Computed values

Calculations on Be2V2O7 [P-1] with r2SCAN+rVV10 yield a V/N of 9.5 Å³/atom.
Calculations on HfSi2N4 [P-3m1, no. 164] with HSE06 yield a V/N of 11.5 Å³/atom.
Calculations on MnZrSi [Pnma, no. 62] with r2SCAN yield a stabilization energy of the lowest collinear or noncollinear state relative to the ferromagnet of 71 meV per magnetic atom.
With r2SCAN+rVV10, we obtain for a (0001) slab of trigonal hafnium molybdate [P-31c, no. 163] an IP of 9.07 eV.
With r2SCAN, we obtain for Hf4Zn2N3 [P-3m1, no. 164] a formation energy per atom of -1.28 eV per atom.
With r2SCAN, we obtain for a (100) slab of Zr4BN [P4122, no. 91] a work function φ of 3.41 eV.
Calculations on LaCuOI2 [P21/m] with r2SCAN yield a density of 5.61 g/cm³, an energy above the convex hull of competing phases of 10 meV/atom and an E_coh of 4.56 eV per atom.
Calculations on Y5Si3 [I4/mcm] with PBEsol yield a B0 of 72 GPa.
With r2SCAN+U, we obtain for Ho2Mn2O7 [Fd-3m] (remark: 4f moments left out) a net spin moment of 0.55 μB per atom. In the lab, it shows a saturation moment per atom of 1.218 μB (powder, 5 K, magnetization versus field).
With r2SCAN, we obtain for MoTl2O6 [I41/acd, no. 142] a net spin moment of 0.00 μB per atom.
With r2SCAN+U, we obtain for WCrMg2O6 [P1, no. 1] a net spin moment of 0.00 μB per atom.
Calculations on NaSi [C2/c] with the study of doping limits (r2SCAN, against HSE06's band edges) yield a depth of the n-type pinning level below the bottom of the conduction band of -0.19 eV.
Calculations on Bi3Te4 [R-3m, no. 166] with r2SCAN+D4 yield a density of 7.75 g/cm³, an energy above the convex hull of competing phases of 70 meV/atom and a density of states at the Fermi level of 0.47 per eV per atom.
With r2SCAN+rVV10, we obtain for Cs2CaPt2 [Ibam] a density of 6.34 g/cm³, an energy above the convex hull of competing phases of 368 meV/atom and an E_coh of 3.42 eV per atom.
Calculations on CuCrO4 (copper chromate) [P-1, no. 2] with r2SCAN+U+rVV10 yield a shear modulus of 32 GPa and an elastic modulus (E) of 84 GPa.
Calculations on HfMg6O8 [Fm-3m, no. 225] with r2SCAN yield a V/N of 10.5 Å³/atom.
With r2SCAN, we obtain for D0c AlPt3 a net spin moment of 0.00 μB per atom.
Calculations on V2Bi3Br4 [P-1, no. 2] with r2SCAN+rVV10 yield a V/N of 31.9 Å³/atom.
Calculations on SiSeS [P21/c, no. 14] with r2SCAN+rVV10 yield a V/N of 25.0 Å³/atom.
Calculations on a (103) slab of Bi2Zr [Pnma, no. 62] with r2SCAN yield a work function φ of 4.38 eV.
Calculations on Sr4PtO6 [R-3c] with PBEsol yield a density of 6.66 g/cm³ and an energy above the convex hull of competing phases of -82 meV/atom.
Calculations on Hf4Y2BaSe12 [P-31m, no. 162] with r2SCAN+rVV10 yield a formation energy per atom of -1.78 eV per atom.
Calculations on the (151) surface of TaNiB2 [Cmcm] (no spin) with PBEsol yield a surface energy of 3.10 J m-2.
With r2SCAN, we obtain for the (001) surface of Ni9Au2O13 [Cm] (slab: large) a ΔE_H2O* (r2SCAN) of -1.04 eV.